[r2SCAN and r2SCAN+rVV10] MoTeSe (#160): maximum Pockels coefficient r_max = 8.00 pm/V, largest EO figure of merit n³r = 178 pm/V, maximum electro-optic figure of merit n³r/ε (ε along the field) = 22.0 pm/V
[DFT-r2SCAN] Nb4NiSi (P4/mcc): electron-phonon interaction constant λel-ph = 0.63, relative contribution of the three lowest phonon branches to λ = 17 %, superconducting transition temperature = 3.9 K, anisotropic Tc = 4.3 K, McMillan superconducting critical temperature = 4.2 K, superconducting transition temperature from the Allen–Dynes formula = 4.3 K [observed: electron–phonon coupling constant 0.6 (by McMillan's formula, from heat capacity), superconducting temperature 7.7 K]
[DFT-HSE06] BiIn2S4 (Imma), Bi 4f7/2 core level: binding energy with respect to EF = 157.64 eV
[DFT-r2SCAN] Ca3LaMg8 (#160): ρa(300 K) = 30 micro-ohm cm, c-axis resistivity at 300 K = 34 micro-ohm cm
[r2SCAN+SOC] Zr2Ni2InSb (I-42d) (remark: The undoped crystal's own electrons and holes change the coefficient by 10 μV/K or more up to 10¹⁹ per cm³ at 600 K and up to 10²⁰ at 900 K, and the second set's often at heavier doping and lower temperature too. Those values, of which some even have their sign reversed, hang on the gap, and on giving electrons and holes the same relaxation time. HSE06 gives these bands a gap of 0.58 eV): intrinsic σ/τ at 300 K = 7.3e-05 ×10¹⁸ per Ω m s, intrinsic σ/τ at 600 K = 0.067 ×10¹⁸ per Ω m s, intrinsic σ/τ at 900 K = 0.78 ×10¹⁸ per Ω m s
[DFT-r2SCAN] RhSbO4 (I41md): one-dimensional rms displacement of Rh atoms at 0 K = 0.028 Å, one-dimensional rms displacement of Sb atoms at 0 K = 0.027 Å, one-dimensional rms displacement of O atoms at 0 K = 0.054 Å
[r2SCAN+SOC] Hf2ZrPd4Sb4 (I-42m), holes (remark: The undoped crystal's own electrons and holes change the coefficient by 10 μV/K or more up to 10¹⁹ per cm³ at 900 K, and the second set's often at heavier doping and lower temperature too. Those values hang on the gap, and on giving electrons and holes the same relaxation time. HSE06 gives these bands a gap of 0.93 eV): S (300 K, doping 1e+18 cm⁻³) = 582 μV/K, S (300 K, doping 1e+19 cm⁻³) = 388 μV/K, S (300 K, doping 1e+20 cm⁻³) = 213 μV/K, S (300 K, doping 1e+21 cm⁻³) = 70 μV/K
[DFT-r2SCAN] SrCaZnAsP (#36), T/K = 600: a-axis lattice thermal conductivity of a single 100 nm grain = 1.6 W/mK, lattice thermal conductivity along the b axis within a single 100 nm grain = 0.85 W/mK, single-grain lattice thermal conductivity κl (c axis, 100 nm grain) = 1.0 W/mK
[PBEsol on HSE06 bands] chalcopyrite silver indium sulfide, negative charge carriers (e⁻): carrier drift mobility in the a direction at 300 K = 640 cm2/V·s, 300 K charge-carrier drift mobility parallel to the c-axis = 710 cm2/V·s
[HSE06+SOC] LiUO2(AsO4)·4H2O (P4/n), holes (remark: The holes are so heavy that they may hop rather than move in bands, which the calculation assumes): peak relaxation-time-normalized power factor at 300 K = 3.7 ×10¹⁰ W/(m K² s), peak relaxation-time-normalized power factor at 600 K = 3.2 ×10¹⁰ W/(m K² s), peak relaxation-time-normalized power factor at 900 K = 3.3 ×10¹⁰ W/(m K² s)
[PBEsol+SOC] HfTiN2 (R-3m): ħω_p,a = 7.5 eV, plasma frequency ωp along c = 6.8 eV
[DFT-r2SCAN] cesium dodecaborate (Cs2B12H12) (#202): total (electronic + ionic) dielectric constant = 3.8
[DFT-r2SCAN] Ge2Ta2O8(SO4) (#9) (remark: signs depend on the cell's orientation): piezoelectric tensor component e11 = 0.36 C/m2, piezoelectric tensor component e12 = 0.06 C/m2, piezoelectric tensor component e13 = -0.03 C/m2, piezoelectric tensor component e15 = -0.02 C/m2, piezoelectric tensor component e24 = 0.24 C/m2, piezoelectric tensor component e26 = 0.14 C/m2
[DFT-r2SCAN] bismuth oxysulfide (Bi2O2S) (#164) (remark: has imaginary modes): phonon ω_min (imaginary modes negative) = -59 cm⁻¹, ω_max = 493 cm⁻¹, highest zone-centre LO frequency = 491 cm⁻¹
[DFT-r2SCAN] LaMnOSe2 (#12): avg. on-site spring constant k of La = 129 N/m, avg. on-site spring constant k of Mn = 138 N/m, avg. on-site spring constant k of O = 119 N/m, avg. on-site spring constant k of Se = 82 N/m
[DFT-r2SCAN] Pr2ThS5 (Pnma): square root of the a-axis mean-square displacement of Pr at 298 K = 0.087 Å, √⟨u_b²⟩ of Pr at 298 K = 0.084 Å, √⟨u_c²⟩ of Pr at 298 K = 0.084 Å, square root of the a-axis mean-square displacement of Th at 298 K = 0.081 Å, √⟨u_b²⟩ of Th at 298 K = 0.069 Å, √⟨u_c²⟩ of Th at 298 K = 0.076 Å
[r2SCAN+rVV10] Sr2SiTe2S2 (#11): cell volume per atom = 28.3 Å^3/atom
[HSE06+SOC] Mg2HgCdSe4 (I-42m), holes: peak thermoelectric power factor per relaxation time at 300 K for a thermopower magnitude of 100 μV/K or more = 8.2 ×10¹⁰ W/(m K² s)
[DFT-r2SCAN] CaSn2O5 (#2), T/K = 300: κ_lat = 3.6 W/mK, lattice thermal conductivity κ_pure of isotopically pure material = 3.6 W/mK, κph with boundary scattering for 100 nm grains = 2.8 W/mK, lattice thermal diffusivity (D_lat) = 1.5 mm²/s, isochoric heat capacity Cv = 2.44 MJ/(m³ K), specific-heat-weighted anharmonic phonon linewidth in percent of frequency = 2.9
[DFT-r2SCAN] ordered Mg0.5Cd0.5Se0.5S0.5 (#156) (remark: signs depend on the cell's orientation): d33 coefficient for second-harmonic generation = -9.53 pm/V, d22 coefficient for second-harmonic generation = -5.83 pm/V, d31 coefficient for second-harmonic generation = 1.23 pm/V
[r2SCAN+U] Ba3MnNb2O9 (P-3m1): S11 + S12 at 0 K = 3.53 1/TPa, compliance coefficient S13 (0 K) = -1.13 1/TPa, compliance coefficient S33 (0 K) = 4.65 1/TPa
[r2SCAN+rVV10] MgAl2Te3Se (#1), T/K = 600: median heat-carrier MFP = 42 nm, median heat-carrier speed = 2.0 km s⁻¹, median relaxation time τ of the heat carriers = 20 ps
[DFT-r2SCAN] YBiO3 (#161): gravimetric heat capacity (T = 300 K) = 0.304 J/g·K
[HSE06+SOC] Ba2SrTe3 (#164), hole transport: S (600 K, doping 1e+18 cm⁻³) = 559 μV/K, S (600 K, doping 1e+19 cm⁻³) = 362 μV/K, S (600 K, doping 1e+20 cm⁻³) = 177 μV/K, S (600 K, doping 1e+21 cm⁻³) = 53 μV/K
[DFT-r2SCAN] Y4Ti3O12 (P-1) (remark: without LO-TO splitting): highest optical phonon frequency at Γ = 822 cm⁻¹
[HSE06+SOC] Al6Ge5 (#167), negative charge carriers (e⁻): peak relaxation-time-normalized power factor at 300 K = 34 ×10¹⁰ W/(m K² s), peak relaxation-time-normalized power factor at 600 K = 78 ×10¹⁰ W/(m K² s), peak relaxation-time-normalized power factor at 900 K = 110 ×10¹⁰ W/(m K² s)
[DFT-r2SCAN] Zr5CSb3 (#193): one-dimensional rms displacement of Zr atoms at 0 K = 0.036 Å, one-dimensional rms displacement of C atoms at 0 K = 0.058 Å, one-dimensional rms displacement of Sb atoms at 0 K = 0.034 Å
[r2SCAN+rVV10 and r2SCAN] SbS2 (#12): mean longitudinal optical phonon energy = 21 meV
[HSE06+SOC] Sr4MgRe2O12 (R-3m), holes: S (300 K, doping 1e+18 cm⁻³) = 756 μV/K, S (300 K, doping 1e+19 cm⁻³) = 558 μV/K, S (300 K, doping 1e+20 cm⁻³) = 362 μV/K, S (300 K, doping 1e+21 cm⁻³) = 178 μV/K
[DFT-r2SCAN] alpha-strontium metasilicate: percent expansion of the a axis for 1% volume expansion = 0.42, percentage b-axis strain at 1% volumetric strain = 0.42, Δc/c0 in percent at a ΔV/V0 of 1% = 0.19
[r2SCAN+SOC] CsGa7 (R-3m), holes (remark: The undoped crystal's own electrons and holes change the coefficient by 10 μV/K or more up to 10²⁰ per cm³ at 300 K, up to 10²⁰ at 600 K and up to 10²⁰ at 900 K, and the second set's often at heavier doping and lower temperature too. Those values, of which some even have their sign reversed, hang on the overlap, and on giving electrons and holes the same relaxation time. r2SCAN can close a real gap. HSE06 gives these bands no gap): peak relaxation-time-normalized power factor at 300 K = 0.086 ×10¹⁰ W/(m K² s), peak relaxation-time-normalized power factor at 600 K = 0.037 ×10¹⁰ W/(m K² s), peak relaxation-time-normalized power factor at 900 K = 0.0061 ×10¹⁰ W/(m K² s)
[DFT-r2SCAN] Ca2IrPdZn (#44): ħω_p,a = 4.5 eV, plasma frequency along the b axis = 3.6 eV, plasma frequency ωp along c = 4.7 eV